{"compound": "Sc2TiSiO7", "space_group": "No. 8", "method": "GGA-PBE", "computed electronic band gap [eV]": 3.98}
{"compound": "Sn3Ge4Si3", "space_group": "No. 8", "system": "+3% biaxial strain parallel to (11-20)", "method": "vdW-DF-C09", "computed electronic band gap [eV]": 0.00}
{"compound": "TaWS4", "space_group": "No. 187", "system": "-1% biaxial strain parallel to (0001)", "method": "GGA-PBE", "computed electronic band gap [eV]": 0.00}
{"compound": "cubic PTO", "space_group": "No. 221", "method": "GGA-PBE", "computed electronic band gap [eV]": 1.64}
{"compound": "lead(II) chloride (PbCl2)", "system": "nanosheet", "method": "PW91", "computed electronic band gap [eV]": 3.08}
{"compound": "InGaAl2Sb4", "space_group": "No. 25", "method": "HSE06@PBE", "computed electronic band gap [eV]": 1.09}
{"compound": "W4Cr", "space_group": "No. 166", "system": "-3% biaxial strain parallel to (11-20)", "method": "GGA-PBE", "computed electronic band gap [eV]": 0.00}
{"compound": "HfZrSnO6", "space_group": "P3m1", "system": "at 5 GPa", "method": "HSE06@PBE", "computed electronic band gap [eV]": 4.09}
{"compound": "PbOSe", "space_group": "P213", "method": "r²SCAN", "computed electronic band gap [eV]": 0.00}
{"compound": "GaAl3As3Sb", "space_group": "No. 160", "method": "HSE06", "computed electronic band gap [eV]": 1.35}
{"compound": "Ag2BC2", "space_group": "No. 139", "method": "r²SCAN", "computed electronic band gap [eV]": 0.00}
{"compound": "Mo4IrPt3", "space_group": "No. 25", "method": "GGA-PBE", "computed electronic band gap [eV]": 0.00}
{"compound": "L1₁-ordered PtCu", "system": "+1% biaxial strain parallel to (0001)", "method": "MS2", "computed electronic band gap [eV]": 0.00}
{"compound": "Ta3TiSi8", "space_group": "No. 21", "system": "+1.2% strain applied along the [010] axis", "method": "LDA", "computed electronic band gap [eV]": 0.00}
{"compound": "argutite (germania)", "system": "-0.75% strain applied along the [110] axis", "measured": "unstrained GeO2 (rutile, P42/mnm): band gap 4.68 eV", "method": "HSE06+D3(BJ)", "computed electronic band gap [eV]": 3.10}
{"compound": "Pb5HgSTe5", "space_group": "No. 8", "method": "PBE0@PBE", "computed electronic band gap [eV]": 1.75}
{"compound": "Ga2TeS", "space_group": "No. 187", "method": "HSE06", "computed electronic band gap [eV]": 0.68}
{"compound": "strontium oxide (SrO)", "space_group": "No. 129", "measured": "SrO (Fm-3m): band gap 5.8 eV", "method": "PBE0@PBE", "computed electronic band gap [eV]": 5.57}
{"compound": "InSbSe2Te", "system": "nanosheet, using the BiSbSe2Te cell parameters", "method": "HSE06", "computed electronic band gap [eV]": 1.16}
{"compound": "AgHgAsS3", "space_group": "Cc", "system": "+1.6% biaxial strain in the (010) plane", "measured": "unstrained AgHgAsS3 (Cc): band gap 1.9 eV (powder)", "method": "HSE06@PBE", "computed electronic band gap [eV]": 2.12}
{"compound": "Ge3Sb4", "space_group": "No. 159", "method": "AM05", "computed electronic band gap [eV]": 0.00}
{"compound": "cadmium indium selenide (CdIn2Se4)", "space_group": "No. 119", "measured": "CdIn2Se4 (pseudocubic, P-42m): band gap 1.61 eV (300 K, indirect, optical)", "method": "PBE+D3(BJ)", "computed electronic band gap [eV]": 0.00}
{"compound": "Li7Ge2", "space_group": "No. 65", "system": "using the Li7Sn2 cell parameters", "method": "GGA-PBE", "computed electronic band gap [eV]": 0.00}
{"compound": "MgZn3O4", "space_group": "No. 25", "measured": "MgZn3O4 (alloy, P63mc): band gap 3.83 eV (film, optical absorption)", "method": "GGA-PBE", "computed electronic band gap [eV]": 1.18}